We ran PET-OMat-S (machine-learned potential) on Tl5Br4I (#12) and found that its shear modulus (VRH average) is 6.51 GPa, its Hill Young's modulus E_H is 17.17 GPa, its Poisson's ratio (Voigt–Reuss–Hill average) is 0.318, its speed of sound (longitudinal, polycrystalline) is 2.002 km s⁻¹, its transverse wave speed c_T in a polycrystalline solid is 1.034 km s⁻¹ and its Debye temperature (elastic) is 100.7 K. When the neutral Si vacancy in trinickel silicide (#139) (cell size N_atoms = 32) is calculated with r2SCAN+rVV10 (remark: doubtful: the average over energy may be far from the value at the Fermi level itself, and can even change the other way), the electronic density of states near the Fermi level (within about 0.4 eV) is 0.951 states/eV per atom. When the neutral Zr vacancy in ZrHfCS (#160) (cell size N_atoms = 28) is calculated with r2SCAN, the electronic density of states near the Fermi level (within about 0.4 eV) is 0.252 states/eV per atom. We ran LDA on CrAsTe (#198) and found that its directionally averaged hole effective mass (harmonic mean) is 0.369 m₀ and its max. atomic spin moment m_s is 3.275 Bohr magnetons. We ran r2SCAN+rVV10 on Al3Cu2 (#164) and found that its electronic density of states near the Fermi level (within about 0.4 eV) is 0.224 states/eV per atom. When D019 Fe3Ge is calculated with PBEsol, the electronic density of states near the Fermi level (within about 0.4 eV) is 0.862 states/eV per atom, the spin polarisation near the Fermi level is -22.09 % and the max. atomic spin moment m_s is 2.109 Bohr magnetons. When it is measured, the ordered moment is 2 μB (hexagonal kagome, Mn3Sn type, for Fe). When a neutral Y-on-Pt antisite in AgPtY2 (#123) (pure-element reservoirs, 32-atom supercell) is calculated with PET-OMat-S (machine-learned potential), the formation energy E_f is 3.35 eV. When Al4CuCo2 (#139) is calculated with PBEsol (remark: without LO-TO splitting), the highest-frequency Γ mode without LO–TO splitting is 320 cm⁻¹. When Zr substituting for In in zinc-blende InAs (F-43m) (1 in 27) is calculated with r2SCAN (remark: doubtful), the substitutional energy is 0.02 eV. We ran SevenNet-l3i5+D3(BJ) (machine-learned potential) on Sc4Te5Se (C2) and found that its heat of formation is -1.30 eV/atom. When Ga2In6P2As5Te (#8) (small pair separation) is calculated with r2SCAN+D4+SOC (remark: doubtful: it includes the strain energy of another functional's geometry), the pair interaction energy E_int (negative values indicate attraction) is 0.312 eV. We ran HISS on the (100) surface of Ba2TaAs3 (Cmcm) (19.2 Å film) and found that its computed electronic band gap is 0.00 eV. When Pd3Ni2 (C2/c) is calculated with PBEsol, the speed of sound (longitudinal, polycrystalline) is 5.207 km s⁻¹, the transverse wave speed c_T in a polycrystalline solid is 2.506 km s⁻¹ and the Debye temperature (elastic) is 356.2 K. When a Mg-on-Ti substitution in CoIrTiSi (#216) (doped with 25% magnesium) is calculated with vdW-DF2 (remark: not the ground state), the computed E_LUMO − E_HOMO is 0.000 eV. We ran LDA on TaZr5Ge4 (#83) and found that its electronic density of states near the Fermi level (within about 0.4 eV) is 0.649 states/eV per atom. When Au3Ni4(100) (#139) (4.1 Å slab) is calculated with HSE06, the computed electronic band gap is 0.00 eV.